r2SCAN meta-GGA gives tetragonal LaC2 a near-Fermi-level density of states (DOS, window half-width ≈ 0.2 eV) of 0.331 states/eV per atom, an average electron speed at the Fermi level of 7.462 10⁵ m/s, an isotropically averaged Drude plasma energy of 5.716 eV, an in-plane Drude plasma frequency of 5.241 eV, a free-carrier plasma energy in the c direction of 6.565 eV and a bulk resistivity × MFP, directional mean of 12.71 10⁻¹⁶ Ω m². GGA-PBEsol predicts that Te1 Zn1 (uniaxial [111] strain of +3%) has a lattice parameter a of 6.104 Å, a density of 5.642 g/cm3, an average nearest-neighbor distance of 2.636 Å, a minimum first-shell distance around Te of 2.636 Å and a longest Te bond length in the first coordination shell of 2.666 Å. As measured, unstrained Te1 Zn1 (sphalerite type, F-43m) has a density of 5.641 g/cm³ (298 K, X-ray diffraction). As measured, unstrained Te1 Zn1 (sphalerite, F-43m) has a = 6.104 Å. GGA-PBEsol gives MgAg2Cd (Fm-3m) a volume per atom of 18 Å3/atom. In experiments on it, the volume is 18.29 Å³/atom (diffraction). GGA-PBEsol gives Au1 Ge1 La1 (No. 186) (remark: doubtful) a near-Fermi-level density of states (DOS, window half-width ≈ 0.2 eV) of 0.177 states/eV per atom. GGA-PBE predicts that Hg1 Se1 Te1 Zn1 (No. 160) has a volume per atom of 30 Å3/atom. GGA-PBEsol gives Ge1 N2 Zn1 (No. 166) (-3.6% (0001) biaxial strain, out-of-plane dimension fixed) an average nearest-neighbor distance of 2.029 Å, a minimum first-shell distance around Zn of 2.162 Å and a longest Zn bond length in the first coordination shell of 2.162 Å. r2SCAN meta-GGA predicts that Ag (-0.75% (001) biaxial strain) (remark: doubtful: the k-mesh, or the interpolation on it, may be too coarse) has a bulk resistivity at room temperature of 2 μΩ·cm. Experimentally, unstrained Ag (Fm-3m) has a resistivity of 1.59 μΩ cm (DC). SCAN predicts that Cu has a near-Fermi-level density of states (DOS, window half-width ≈ 0.2 eV) of 0.283 states/eV per atom and an average electron speed at the Fermi level of 11.47 10⁵ m/s.